Calculated properties

Calculations on AlGa3N4 (P3m1, trigonal) with PBEsol yield a volume of 11 Å³/atom.
Calculations on Bi2CaPd4Zr (R-3m, rhombohedral) with PBEsol yield a volume of 20 Å³/atom.
With PBE, we obtain for zinc blende indium(III) phosphide (F-43m, cubic) a volume of 26 Å³/atom. Measurements on it find a volume of 25.27 Å³/atom (diffraction).
With PBE, we obtain for BaHgPb (C2/m) (+1.5% biaxial strain in the (001) plane) a volume of 36 Å³/atom.
Calculations on CGePb4 (P3m1, trigonal) with optB88-vdW yield a volume of 28 Å³/atom.
Calculations on InGaAl2Sb4 (Pmm2) (at 1 GPa) with PBE yield a volume of 31 Å³/atom.
With PBE, we obtain for beta-MoGe2 (I4/mmm) a volume of 15 Å³/atom. Experimentally, MoGe2 (Pnma) has a volume of 15.65 Å³/atom (diffraction).
With LDA, we obtain for LiPtSi (F-43m, cubic) (under biaxial strain of +3% in the (001) plane) a volume of 15 Å³/atom.
With PBEsol, we obtain for W3MoRu2 (Amm2) (at 8 GPa) a volume of 15 Å³/atom.
Calculations on Ge5Sn3 (P3m1, trigonal) (+2% [1-100] uniaxial strain) with PBE yield a volume of 29 Å³/atom.
With PET-MAD-S 1.6 (machine-learned potential), we obtain for AgAlS2 (P3m1) (-1% uniaxial strain along [1-100]) a volume of 18 Å³/atom. In the lab, unstrained AgAlS2 (P3m1) shows a volume of 18.14 Å³/atom (diffraction).
Calculations on L12 AuCu3 with PBEsol yield a volume of 13 Å³/atom. When it is measured, the volume is 13.08 Å³/atom (diffraction).